Task: estimate the PET-OMat-S (machine-learned potential) result for Ge3Si3N8 (space group Pm) (-2% biaxial strain in the (010) plane).
Answer: total energy per atom referenced to zero strain 13.57 meV atom⁻¹ and half-trace of the in-plane stress tensor (compression negative) -9.465 GPa

Q: What does PBEsol give for PbZnSe<sub>2</sub> (space group No. 160) (4.5 GPa)?
A: The cell parameter a is 3.919 Å, the lattice parameter c is 23.80 Å, the mass density is 6.773 g/cm3, the mean NN distance is 2.494 Å, the minimum first-shell distance around Pb is 2.774 Å and the distance from Pb to its farthest first-shell neighbor is 2.774 Å.

Q: What does PBE give for δ-WC (12 GPa)?
A: The relative volume change is -2.878 %.

Q: What does PBEsol give for CsPt<sub>2</sub>Se<sub>3</sub> (space group No. 166) (2 GPa)?
A: The volume is 26.3 Å^3/atom.

Task: estimate the PBEsol result for ordered Hf<sub>0.5</sub>Zr<sub>0.5</sub>O<sub>2</sub> (space group No. 115) ((001) plane strained biaxially by -2%).
Answer: total (electronic + ionic) dielectric constant 36.4
Experimentally, Hf0.5Zr0.5O2 (alloy, mixed orthorhombic/tetragonal) has a static permittivity of 61 (298 K, 10 nm ALD film, oxygen-deficient (0.1 s ozone dose), 1 kHz, zero bias, small-signal capacitance).

Q: What does rigid-ion Morse (force field) give for Ba<sub>2</sub>TiSnO<sub>6</sub> (space group No. 123) (+3% uniaxial deformation along [100])?
A: The volume is 13.6 Å^3/atom.

Task: estimate the PET-OMat-S (machine-learned potential) result for HgMg<sub>2</sub>S<sub>2</sub>Se (space group No. 156).
Answer: volume 25.6 Å^3/atom

Task: estimate the PBE result for LuTaO<sub>4</sub> (space group No. 65) (remark: without LO-TO splitting).
Answer: ω<sub>max</sub>(Γ) 789 1/cm

Q: What does PET-OMat-S+D3(BJ) (machine-learned potential) give for ordered In<sub>0.75</sub>Ga<sub>0.25</sub>Se<sub>0.75</sub>S<sub>0.25</sub> (space group No. 156) ((0001) plane strained biaxially by +3%)?
A: The volume is 28.5 Å^3/atom.

Q: What does PBEsol give for ordered Mg<sub>0.5</sub>Hg<sub>0.5</sub>Se<sub>0.5</sub>Te<sub>0.5</sub> (space group No. 160)?
A: The formation energy is -0.54 eV/atom.

Q: What does PBEsol give for Cd2Zn8S8TeSe (space group Pm) (+0.75% uniaxial strain along [100])?
A: The cell parameter a is 6.826 Å, the lattice parameter b is 3.911 Å, the lattice parameter c is 16.26 Å, the mass density is 4.677 g/cm3, the mean NN distance is 2.359 Å and the minimum first-shell distance around S is 2.298 Å.

Q: What does MS2 give for TiSiO<sub>4</sub> (space group No. 186)?
A: The m<sub>e</sub>* is 2.98 m₀.

Task: estimate the PET-OMat-S (machine-learned potential) result for NiSbSe<sub>4</sub> (space group No. 10) (remark: doubtful: it relaxed to a cell whose proportions differ from the given one's by over 8%).
Answer: formation energy -0.16 eV/atom

Q: What does LAK give for Al?
A: The density of states within about 0.2 eV of the Fermi energy is 0.343 states/eV per atom and the mean magnitude of the group velocity on the Fermi surface is 15.49 10⁵ m/s.

Q: What does optB88-vdW give for wurtzite CdS (space group P63mc)?
A: The volume is 26.0 Å^3/atom.
When it is measured, the volume is 25.12 Å³/atom (diffraction).

Q: What does MACE-MPA-0 (machine-learned potential) give for Ag<sub>2</sub>CdSiSe<sub>4</sub> (space group No. 5)?
A: The volume is 26.6 Å^3/atom.

Task: estimate the PBEsol result for cubic BaZrO<sub>3</sub>.
Answer: mass density 6.290 g/cm3, mean NN distance 2.263 Å, cell parameter a 4.180 Å and average nearest-neighbor distance at the 4-coordinate Ba site 2.955 Å
In experiments on it, the density is 6.24 g/cm³ (cubic perovskite) and a = 4.185 Å (cubic).

Task: estimate the rev-vdW-DF2 result for HfSn<sub>2</sub>S<sub>6</sub> (space group No. 12) (1.5 GPa).
Answer: volume 22.1 Å^3/atom

Q: What does PBE give for a free-standing 2D crystal of SnSe (in-plane ε<sub>xx</sub> = ε<sub>yy</sub> = -1%)?
A: The E<sub>vac</sub> − E<sub>VBM</sub> is 4.25 eV.

Q: What does RPBE give for B2 CoSi?
A: The density of states within about 0.2 eV of the Fermi energy is 0.818 states/eV per atom, the mean magnitude of the group velocity on the Fermi surface is 2.470 10⁵ m/s, the spin polarization near E<sub>F</sub> is -58.27 % and the highest spin magnetic moment among all atomic sites is 0.610 μ_B.

Task: estimate the LDA result for insizwaite (PtBi<sub>2</sub>).
Answer: calculated band-gap energy 0.00 eV
When PtBi2 (Pa-3) is measured, the band gap is 0 eV (a metal, no gap).

Q: What does PET-OMAD-S (machine-learned potential) give for cubic WO<sub>3</sub> (-1.5% uniaxial deformation along [110], cell otherwise fixed)?
A: The lowest zone-center optical phonon frequency (negative if imaginary) is -211.0 1/cm.

Task: estimate the PET-OMat-S (machine-learned potential) result for ordered PtNiGe<sub>0.5</sub>Si<sub>1.5</sub> (space group No. 6) ((010) in-plane biaxial strain of +2%, no out-of-plane cell relaxation).
Answer: total energy per atom referenced to zero strain 11.33 meV atom⁻¹ and half-trace of the in-plane stress tensor (compression negative) 6.045 GPa

Task: estimate the PET-OMat-S (machine-learned potential) result for Li<sub>2</sub>AuBi (space group No. 216).
Answer: formation energy -0.43 eV/atom

Q: What does r2SCAN give for ordered Ga<sub>1.5</sub>Al<sub>0.5</sub>NP (space group No. 35) ((001) plane strained biaxially by +3.6%)?
A: The calculated band-gap energy is 0.24 eV.

Task: estimate the PBEsol result for Sr<sub>2</sub>HfSnO<sub>6</sub> (space group No. 123) (4 GPa).
Answer: calculated band-gap energy 3.02 eV

Task: estimate the PET-OMat-S+D3(BJ) (machine-learned potential) result for HfSnS<sub>2</sub>Se<sub>2</sub> (space group No. 10) ((100) plane strained biaxially by +3%).
Answer: lowest zone-center optical phonon frequency (negative if imaginary) 45.95 1/cm

Q: What does PET-OMAD-S+D3(BJ) (machine-learned potential) give for ordered Ge<sub>0.25</sub>Si<sub>0.75</sub>O<sub>2</sub> (space group No. 65)?
A: The volume is 8.1 Å^3/atom.

Q: What does r2SCAN give for ordered W<sub>0.5</sub>Mo<sub>1.5</sub>N (space group No. 25)?
A: The volume is 12.0 Å^3/atom.

Q: What does LDA give for Ru<sub>2</sub>NiAl<sub>3</sub> (space group No. 65) ((001) plane strained biaxially by -0.75%) (remark: doubtful: the average over energy may be far from the value at the Fermi level itself, and can even change the other way)?
A: The density of states within about 0.2 eV of the Fermi energy is 0.245 states/eV per atom.

Task: estimate the AM05 result for clinopyroxene CaFeSi<sub>2</sub>O<sub>6</sub> (antiferromagnetic order between adjacent (001) planes).
Answer: magnetic moment 0.00 Bohr magnetons per atom

Q: What does PBE+D3(BJ) give for ordered Hf<sub>0.5</sub>Ti<sub>0.5</sub>S<sub>2</sub> (space group No. 164)?
A: The cell parameter a is 3.493 Å, the lattice parameter c is 11.27 Å, the mass density is 4.943 g/cm3, the mean NN distance is 2.477 Å, the minimum first-shell distance around Ti is 2.439 Å and the distance from Ti to its farthest first-shell neighbor is 2.439 Å.